crystal; space group; method; isotropic shear modulus [GPa]; Young's modulus (isotropic average) [GPa]; Poisson's ratio of a randomly oriented polycrystal; C11 [GPa]; C12 [GPa]; C13 [GPa]; lab value
half-Heusler ZrCoSb; F-43m; RPBE; 74.9; 188; 0.254; 252; 65.3; 65.3; Young's modulus 207 GPa (sound velocities)